* CuCsO (Cmcm, #63): MACE-MPA-0+D3(BJ) (machine-learned potential) E_f -1.03 eV per atom
* WV₂C₃ (P6̄2c, #190): PET-OMAD-S (machine-learned potential) lowest Γ-point phonon frequency excluding acoustic modes (imaginary reported as negative) 187.4 cm^-1
* Sr2TeCl2 (Ibam): PBE+D3(BJ) calculated minimum vertical band gap 2.475 eV
* ordered WS₀.₂₅Se₁.₇₅ (P3m1, #156): GFN1-xTB (tight binding) mean atomic volume 18.6 Å3/atom
* PdLi (P6̄m2, #187), +3% biaxial strain in the (10-10) plane: PET-OMAD-S (machine-learned potential) strain energy per atom 11.18 meV atom⁻¹, average in-plane stress (tensile positive) 3.830 GPa
* ordered SnSe₀.₅S₀.₅ (P4/mmm, #123): PBEsol density 5.784 g/cc, mean nearest-neighbor separation 2.922 Å, a-axis length 4.137 Å, lattice parameter c 5.844 Å, mean Sn-site bond distance (CN = 6) 2.924 Å
* zincblende gallium(III) antimonide (F4̄3m, #216), -2.4% uniaxial strain along [001], other dimensions held: LDA mean nearest-neighbor separation 2.602 Å, minimum distance from Ga to its nearest neighbors 2.602 Å, d_max from Ga to its first coordination shell 2.602 Å
* InTe (R3m): PBE+D3(BJ) mean atomic volume 35.2 Å3/atom; vs observed: InTe (Fm-3m): volume = 29.22 Å³/atom (diffraction)